Computed values

| Crystal | Space group | System | Theory | Remark | Result | observed |
|---|---|---|---|---|---|---|
| In2Mg2Se3Te2 | P-3m1, trigonal | on the lattice of Mg2In2S3Te2 | BEEF-vdW | - | directional harmonic mean hole mass ⟨1/m_h*⟩⁻¹ 0.268 m₀ | - |
| Ru3Ti3GeSi2 | P-62m, hexagonal | - | SevenNet-0 (machine-learned potential) | - | wavenumber of the lowest-lying optical phonon at the Brillouin zone centre (negative if imaginary) 75.76 1/cm | - |
| ordered Cd0.75Hg0.25S0.25Te0.75 | R3m, rhombohedral | on the lattice of Pb3HgSTe3 | HSE | doubtful: a control may not isolate what it is meant to, or may not be quite as described | computed bandgap 0.0 eV | - |
| Ba2Cu2Cd2Te5 | C2/m | - | GGA-PBEsol | doubtful | total (electronic + ionic) dielectric constant 20 | - |
| Ru6FeSb | P4/mmm, tetragonal | - | GGA-PBEsol | - | E_form 0.2 eV per atom | - |
| Pt3Ge | I4/mcm, tetragonal | - | GGA-PBEsol | doubtful: the average over energy may be far from the value at the Fermi level itself, and can even change the other way | electronic density of states near the Fermi level (within about 0.2 eV) 0.249 states/eV per atom | - |
| Ba2SO | Pmma | - | GGA-PBEsol | - | E_form -2.2 eV per atom | - |
| ZnNiSm2O6 | C2/m, monoclinic | - | GGA-PBEsol | - | net magnetic moment μ 1.0 μ_B/atom | - |
| CrB-type YGe | Cmcm | - | MS-PBEl | - | electronic density of states near the Fermi level (within about 0.2 eV) 0.479 states/eV per atom; mean magnitude of the group velocity on the Fermi surface 4.805 10⁵ m/s | - |
| ordered VSi0.5Ge0.5 | Fm-3m, cubic | at 12 GPa | PBEsol+SOC | - | electronic density of states near the Fermi level (within about 0.2 eV) 1.061 states/eV per atom; mean magnitude of the group velocity on the Fermi surface 3.186 10⁵ m/s | - |
| AlNiCoNb | F-43m, cubic | -0.5% biaxial strain in the (001) plane | PBEsol+SOC | - | net magnetic moment μ 0.2 μ_B/atom | - |
| PdCs2TeO6 | P-3m1, trigonal | - | GGA-PBEsol | without LO-TO splitting | highest Γ-point phonon frequency 675 1/cm | - |
| TiV3In2Ge2 | P3m1 | - | AM05 | - | electronic density of states near the Fermi level (within about 0.2 eV) 0.887 states/eV per atom | - |
| In2ZnCa2 | C2/m, monoclinic | - | rVV10 | - | electronic density of states near the Fermi level (within about 0.2 eV) 0.581 states/eV per atom | - |
| Zn2CuRu | P4/mmm, tetragonal | - | r²SCAN | - | electronic density of states near the Fermi level (within about 0.2 eV) 0.364 states/eV per atom; mean magnitude of the group velocity on the Fermi surface 4.874 10⁵ m/s | - |
| elemental sulfur | I4/mmm, tetragonal | at 3 GPa | r2SCAN+D3(BJ) | - | relative volume change -8.596 % | - |
| RhHf2 | I4/mmm, tetragonal | - | SevenNet-0 (machine-learned potential) | - | E_form -0.6 eV per atom | RhHf2 (Fd-3m): formation enthalpy = -201 kJ/mol (give or take 0.016) |
| Ta2ReS2Se4 | P3m1 | - | r²SCAN | doubtful: it includes the strain energy of another functional's geometry | E_form -0.7 eV per atom | - |
| Y5CSe4 | I4/m, tetragonal | - | r2SCAN+SOC | - | electronic density of states near the Fermi level (within about 0.2 eV) 0.436 states/eV per atom | - |
| LaNiNb2O7Cl | P4/mmm | - | PBEsol+DMFT | - | computed bandgap 1.6 eV | - |
| Cu4N | Pm-3m, cubic | on the lattice of Co4N | TM | - | electronic density of states near the Fermi level (within about 0.2 eV) 0.296 states/eV per atom | - |
| Al3BN4 | P-6m2, hexagonal | - | RPA@r2SCAN | - | E_form -0.9 eV per atom | - |
| ordered Mg0.5Hg0.5S0.875Se0.125 | P3m1, trigonal | - | HSE | - | computed bandgap 1.5 eV | - |
| Zn2Hg5Se3Te4 | R3m, rhombohedral | - | GGA-PBEsol | - | atomic volume 30 Å^3/atom | - |
| Y12AlSn3 | P4/mmm | - | GGA-PBEsol | - | electronic density of states near the Fermi level (within about 0.4 eV) 1.196 states/eV per atom | - |
| Cu2UP2 | P-3m1, trigonal | +1.5% biaxial strain in the (10-10) plane | r²SCAN | - | net magnetic moment μ 0.4 μ_B/atom | - |
| Fe6MoTi5 | Immm, orthorhombic | +3.6% uniaxial strain along [100] | r²SCAN | doubtful | net magnetic moment μ 0.2 μ_B/atom | - |
| Zn3Mg3S5Se | P1, triclinic | - | PET-OMAD-S (machine-learned potential) | - | atomic volume 21 Å^3/atom | - |
| NbOBrI2 | C2/m | at 1 GPa | HSE06+D3 | - | computed bandgap 1.5 eV | - |
| Sr4SeTe3 | Cmmm | on the lattice of Ca4SeTe3 | GGA-PBEsol | - | Θ_D (elastic) 249.5 K | - |
| C4H6 | C2/m | -2.25% biaxial strain in the (001) plane, other dimensions held | SCC-DFTB+LJ (tight binding) | - | directional harmonic mean hole mass ⟨1/m_h*⟩⁻¹ 1.880 m₀ | - |
| PbB2Te4 | I422, tetragonal | - | GGA-PBEsol | - | C13 19.02 GPa; C33 109.8 GPa; C44 20.04 GPa; Voigt-Reuss-Hill Poisson ratio ν_VRH 0.267; longitudinal wave velocity of the polycrystalline aggregate 3.148 km/s; polycrystalline shear wave velocity 1.775 km/s | - |